Calculated properties

When wurtzite BeTe (P6$_3$mc) is calculated with hybrid DFT (HSE06), the computed width of the largest electronic gap close to E$_F$ is 2.894 eV and the computed HOMO-LUMO gap is 2.894 eV. Experiment gives BeTe (zinc blende, F-43m) a band gap of 2.8 eV (300 K, indirect, optical reflection).

When wurtzite BN is calculated with non-SCC DFTB (tight binding), the computed width of the largest electronic gap close to E$_F$ is 8.845 eV and the computed HOMO-LUMO gap is 8.845 eV. Measurements on BN (phase not stated) find a band gap of 6.4 eV (300 K, indirect).

When the point defect Ta$_\text{Zr}$ in ordered BaZr$_{0.5}$Ti$_{0.5}$O$_3$ (Fm$\bar{3}$m) (1 in every 4 substituted) is calculated with DFT (PBE), the computed width of the largest electronic gap close to E$_F$ is 2.253 eV and the computed HOMO-LUMO gap is 0.000 eV. Measurements on undoped BaZr0.5Ti0.5O3 (alloy, Pm-3m) find a band gap of 3.3 eV (diffuse reflectance).

We ran PBE+D3(BJ) on HfSn$_2$S$_6$ (C2/m) and found that its computed width of the largest electronic gap close to E$_F$ is 0.548 eV and its computed HOMO-LUMO gap is 0.548 eV.

When the neutral point defect N$_\text{Si}$ (site 4 of 4) in ordered Sn$_{0.5}$Ge$_{0.5}$Si$_2$N$_4$ (Pm) (calculated in a cell of 28 atoms) is calculated with HSE06@PBE, the computed width of the largest electronic gap close to E$_F$ is 1.588 eV, the computed HOMO-LUMO gap is 1.588 eV, the total spin magnetic moment of the cell is 1 μ_B and the highest spin moment of any atom is 0.196 μ_B.

We ran r2SCAN+rVV10 on the neutral point defect Mg$_\text{i}$ in Mg$_4$HfN$_4$ (P$\bar{4}$3m) (calculated in a cell of 36 atoms) and found that its computed width of the largest electronic gap close to E$_F$ is 1.925 eV and its computed HOMO-LUMO gap is 0.725 eV.

When a neutral O interstitial in SrAu2O4 (I41/a) (28-atom cell) is calculated with optB88-vdW, the computed width of the largest electronic gap close to E$_F$ is 1.660 eV and the computed HOMO-LUMO gap is 1.660 eV.

When the point defect Zn$_\text{Al}$ in ordered InGa$_{0.5}$Al$_{0.5}$O$_3$ (R3) (1 in every 4 substituted) is calculated with DFT (LDA), the computed width of the largest electronic gap close to E$_F$ is 1.595 eV and the computed HOMO-LUMO gap is 0.000 eV.

We ran DFT (r2SCAN) on the point defect Al$_\text{Mo}$ in ordered W$_{0.5}$Mo$_{0.5}$S$_2$ (Pmmn) (25% Al substitution) and found that its computed width of the largest electronic gap close to E$_F$ is 0.495 eV and its computed HOMO-LUMO gap is 0.000 eV. Measurements on undoped W0.5Mo0.5S2 (alloy, P63/mmc) find a band gap of 1.4 eV (photoluminescence at ambient conditions).

We ran rev-vdW-DF2 on the neutral point defect Mo$_\text{S}$ in ordered W$_{0.5}$Mo$_{0.5}$S$_{0.5}$Te$_{1.5}$ (P3m1) (calculated in a cell of 24 atoms) and found that its computed width of the largest electronic gap close to E$_F$ is 0.235 eV and its computed HOMO-LUMO gap is 0.000 eV.

We ran r2SCAN+D3(BJ) on ordered Ga$_{0.5}$Al$_{0.5}$P$_{0.75}$As$_{0.25}$ (Pm) and found that its computed width of the largest electronic gap close to E$_F$ is 1.602 eV and its computed HOMO-LUMO gap is 1.602 eV.

We ran PBE0 on the neutral point defect V$_\text{Si}$ in C$_4$Si (R$\bar{3}$m) (calculated in a cell of 70 atoms) and found that its computed width of the largest electronic gap close to E$_F$ is 1.298 eV and its computed HOMO-LUMO gap is 1.039 eV.

When the point defect Sb$_\text{Si}$ in stishovite (SiO$_2$) (P4$_2$/mnm) (1 in every 8 substituted) is calculated with HSEsol, the computed width of the largest electronic gap close to E$_F$ is 3.316 eV and the computed HOMO-LUMO gap is 0.000 eV. Measurements on undoped SiO2 (P42/mnm) find an optical gap of 8.75 eV (single crystal, 290 K, optical absorption threshold).

We ran HSE06@PBE on the neutral point defect Mo$_\text{W}$ in ordered W$_{0.5}$Mo$_{0.5}$Se$_{0.5}$Te$_{1.5}$ (P3m1) (calculated in a cell of 24 atoms) and found that its computed width of the largest electronic gap close to E$_F$ is 1.098 eV and its computed HOMO-LUMO gap is 1.098 eV.

When double perovskite Ba2MgWO6 (Fm-3m) is calculated with DFT (PBEsol), the computed width of the largest electronic gap close to E$_F$ is 2.874 eV and the computed HOMO-LUMO gap is 2.874 eV.

When the point defect Sn$_\text{Ga}$ in a sheet of GaS (1 in every 18 substituted) is calculated with HSE03, the computed width of the largest electronic gap close to E$_F$ is 1.911 eV, the computed HOMO-LUMO gap is 0.335 eV and the highest spin moment of any atom is 0.162 μ_B.

When the point defect Sr$_\text{La}$ (next to 4 F and 3 N) in La$_2$Y$_2$N$_3$F$_3$ (Pm) (25% Sr substitution) is calculated with hybrid DFT (HSE06), the computed width of the largest electronic gap close to E$_F$ is 1.716 eV and the computed HOMO-LUMO gap is 0.000 eV.

We ran PBE+D3(BJ) on trigonal Se (P3221) and found that its computed width of the largest electronic gap close to E$_F$ is 0.450 eV and its computed HOMO-LUMO gap is 0.450 eV. In experiments on Se (P3221), the band gap is 1.84 eV (gray, helical chains).

When the point defect Al$_\text{Zn}$ in ordered Mg$_{0.5}$Zn$_{0.5}$O (Pmn2$_1$) (1 in every 8 substituted) is calculated with DFT (LDA), the computed width of the largest electronic gap close to E$_F$ is 1.814 eV and the computed HOMO-LUMO gap is 0.000 eV. In experiments on Mg0.5Zn0.5O (alloy), the band gap is 4.5 eV (film).

When the neutral point defect V$_\text{Zn}$ (next to 1 Se and 3 Te) in ordered Zn$_{0.5}$Cd$_{0.5}$Se$_{0.75}$Te$_{0.25}$ (P3m1) (calculated in a cell of 32 atoms) is calculated with DFT (PBEsol), the computed width of the largest electronic gap close to E$_F$ is 0.511 eV and the computed HOMO-LUMO gap is 0.000 eV.

When the point defect P$_\text{N}$ in NaNO$_3$ (C2/c) (1 in every 6 substituted) is calculated with HSE06@PBE, the computed width of the largest electronic gap close to E$_F$ is 5.156 eV and the computed HOMO-LUMO gap is 5.156 eV.

We ran PW91 on the point defect Sb$_\text{Sn}$ (site 1 of 2) in HfSn$_2$GeO$_8$ (Cmm2) (1 in every 4 substituted) and found that its computed width of the largest electronic gap close to E$_F$ is 0.929 eV and its computed HOMO-LUMO gap is 0.000 eV.

When HfGe2N4 (R3m) is calculated with HSE06@PBE, the computed width of the largest electronic gap close to E$_F$ is 2.046 eV and the computed HOMO-LUMO gap is 2.046 eV.

When half-Heusler ScNiSb is calculated with PBE0, the computed width of the largest electronic gap close to E$_F$ is 1.040 eV and the computed HOMO-LUMO gap is 1.040 eV. In experiments on ScNiSb (F-43m), the band gap is 0.38 eV (Arrhenius fit of resistivity).